HSE gives Li2SiO3 (P31) a calculated band gap of 7.2 eV.
r²SCAN predicts that CoScS (#62) has a density of 5.77 g/cm³, an energy above competing phases of 394 meV/atom, a cohesive energy of 4.92 eV/atom and a states at Fermi level of 0.05 per eV per atom.
r2SCAN+rVV10 predicts that AlSeCl (#62) has a magnetic moment of 0.0 μB per atom.
r2SCANh gives Li₅SbSe₄ (#71) a formation energy of -1.1 eV per atom.
HSE predicts that BaLuF₅ (#125) has a calculated least direct gap of 8.69 eV.
r²SCAN predicts that Na₄SiSe₄ (#121) has a volume of 28 Å³ per atom. As measured, Na4SiSe4 (Pnma) has a volume of 25.83 Å³/atom (294 K, diffraction).
r²SCAN predicts that Li₅Ni₂NbO₈ (#13) has a magnetic moment of 0.0 μB per atom.
r²SCAN predicts that Na₂SrSn (#216) has a density of 3.39 g/cm³, an energy above competing phases of 40 meV/atom and a cohesive energy of 2.19 eV/atom.
r2SCANh predicts that Na4SnS4 (P-421c) has a formation energy of -1.2 eV per atom.
PBEsol+DMFT at 600 K with a fixed double counting, paramagnetic predicts that Hf₂Re₃Fe (#194) (double counting: fixed, kelvin: 600) has a paramagnet's gap by DMFT of 0.0 eV, a mass enhancement by DMFT of 1.4, an electronic heat capacity coefficient γ by DMFT, per formula unit of 19.2 mJ/(mol K²), a paramagnet's largest lasting local moment along one axis by DMFT of 0.9 μB and a largest instantaneous local moment along one axis by DMFT of 2.01 μB.
r²SCAN predicts that La₂CuSnO₆ (#14) has a density of 7.03 g/cm³ and a cohesive energy of 5.81 eV/atom.
r²SCAN gives BeSi₂B₂ (#115) a density of 2.69 g/cm³, an energy above competing phases of 100 meV/atom, a cohesive energy of 5.07 eV/atom and a states at Fermi level of 0.03 per eV per atom.